formula, symmetry, system, method, V/N [Å³ per atom], experiment
ordered Sr0.5Ca0.5O, P4/mmm, -, PET-OMat-S (machine-learned potential), 16.0, -
RbTlGeCl5Br, Imm2, -, PET-OMAD-S (machine-learned potential), 26.8, -
lanthanum hafnium phosphide (LaHfP2), R-3m, -, mBEEF, 21.6, -
LiGaS2, I-42d, -, r2SCAN meta-GGA, 20.0, LiGaS2 (Pna21): volume 20.01 Å³/atom (diffraction)
VMo3S2Se6, P3m1, -, r²SCAN+D3(BJ), 19.7, -
ruthenium gallium phosphide (Ru2GaP), P4/mmm, -, DFT (PBEsol), 12.7, -
pyrite-type GeN2, -, under biaxial strain of +1.5% in the (001) plane, r²SCAN+D3(BJ), 8.7, -
ordered Lu2P0.5As0.5Bi, P2/m, -, r²SCAN+SOC, 25.3, -